cubic magnesium germanide by MS2 -> average volume per atom 21.3 Å^3/atom
cubic vanadium nitride by revTPSS -> average volume per atom 8.7 Å^3/atom [measured: volume 8.79 Å³/atom (diffraction)]